Simulation summary

Within HSE06, RuRh2In (Fm-3m, No. 225) is found to have a calculated band gap E_g of 0.00 eV.
Within HSE06, ordered Cs0.25Rb0.75CN (Fmm2, No. 42) is found to have a calculated band gap E_g of 6.82 eV.
Within PBEsol, Pb5Ge2S5Se2 (R3m, No. 160) (remark: doubtful: the gap is so narrow that the bands may be crossed or inverted) is found to have a calculated band gap E_g of 0.07 eV.
CaMg2SeS2 (Immm, No. 71) was studied in ωB97X, where its calculated band gap E_g equals 8.43 eV.
ordered In0.5Ga0.5BN2 (Amm2, No. 38) was studied in r²SCAN+D3(BJ)-ATM, where its calculated band gap E_g equals 2.26 eV.
KLaTl2I6 (R3, No. 146) was studied in r²SCANh, where its calculated band gap E_g equals 4.04 eV.
Within r²SCAN, Ti2Al (Immm, No. 71) is found to have a calculated band gap E_g of 0.00 eV.
Experimentally, MgGeN2 (Pna21) has a band gap of 4.28 eV (film, optical transmittance). magnesium germanium nitride (R-3m, No. 166) (ε_biax = -3% in the (10-10) plane, all other strains zero) was studied in HSE06, where its calculated band gap E_g equals 4.05 eV.
Within r²SCAN, lead diselenide (Pa-3, No. 205) is found to have a calculated band gap E_g of 0.63 eV.
ordered SnS0.2Se0.6Te0.2 (R3m, No. 160) (+1.5% [0001] uniaxial strain, lateral dimensions fixed) was studied in HSE06 (remark: doubtful: a control may not isolate what it is meant to, or may not be quite as described), where its calculated band gap E_g equals 0.35 eV.
Within HISS, BaIn2Sb (P4mm, No. 99) is found to have a calculated band gap E_g of 0.00 eV.
Mg2Y3Zn (P-3m1, No. 164) was studied in HSE06, where its calculated band gap E_g equals 0.00 eV.
Ba3Sr5Sn16 (Pm) was studied in HISS (remark: doubtful: so small a gap may close between the k-points), where its calculated band gap E_g equals 0.09 eV.
Within Hartree-Fock+SOC, ordered Hg0.5Mg0.5S0.25Te0.5Se0.25 (Amm2, No. 38) is found to have a calculated band gap E_g of 6.36 eV.
Within HSE06, BaCu2O2 (I4_1/amd, No. 141) (at a pressure of 3 GPa) is found to have a calculated band gap E_g of 2.72 eV.
Within PBEsol, Nb2CSi (Imm2, No. 44) (at the lattice parameters of W2CSi) is found to have a calculated band gap E_g of 0.00 eV.
In the lab, TaN (P-62m) shows a band gap of 0 eV (ε, hexagonal, a metal, no gap). Within optB88-vdW, epsilon-tantalum(III) nitride (P-62m, No. 189) is found to have a calculated band gap E_g of 0.00 eV.
BeCdO2 (I-42d, No. 122) (under uniaxial strain of +1% in the [100] direction) was studied in HSE06, where its calculated band gap E_g equals 2.89 eV.
PdIn2SnBi (P3m1, No. 156) was studied in optB88-vdW, where its calculated band gap E_g equals 0.00 eV.
Within PBEsol+DMFT, CrAs2 (C2/m) (+3% uniaxial strain along [001]) is found to have a calculated band gap E_g of 0.00 eV.
Ga3AlP2As2 (P3m1) was studied in optB88-vdW, where its calculated band gap E_g equals 0.87 eV.
SrMo2Si2C (P4/mmm, No. 123) (applied [100]–[001] shear of +2.4%) was studied in vdW-DF3-opt1, where its calculated band gap E_g equals 0.00 eV.
Within HISS, SnNbAsO6 (P312, No. 149) is found to have a calculated band gap E_g of 2.87 eV.
Sr2PtO4 (Cmmm) was studied in HSE06, where its calculated band gap E_g equals 2.62 eV.
ScSnSbTe4 (R3m) (+2% uniaxial strain along [0001]) was studied in HSEsol, where its calculated band gap E_g equals 0.69 eV.
In experiments on BeO (adamantine) at ambient pressure, the band gap is 10.5 eV (300 K). Within mBJ, beryllium monoxide (P6_3/m, No. 176) (at a pressure of 3 GPa) is found to have a calculated band gap E_g of 9.29 eV.
SrHfAu2 (P4/mmm, No. 123) (at the lattice parameters of SrHfPd2) was studied in HSE06, where its calculated band gap E_g equals 0.00 eV.
SrY2Te4 (P2/m) was studied in HSE06, where its calculated band gap E_g equals 1.37 eV.
Within HSE06, mercuric peroxide (Pa-3, No. 205) (at a pressure of 10 GPa) (remark: doubtful) is found to have a calculated band gap E_g of 1.11 eV.
When Cu3VS4 (P-43m) is measured, the band gap is 1.55 eV (powder, optical spectroscopy). Within HSE06, Cu3VS4 (P-43m, No. 215) (remark: doubtful) is found to have a calculated band gap E_g of 0.54 eV.
LuSe2 (C2/m, No. 12) was studied in B3LYP, where its calculated band gap E_g equals 2.71 eV.
Within HSE06, SnSi2Ge3 (Cm, No. 8) (-1% (001) biaxial strain) is found to have a calculated band gap E_g of 0.74 eV.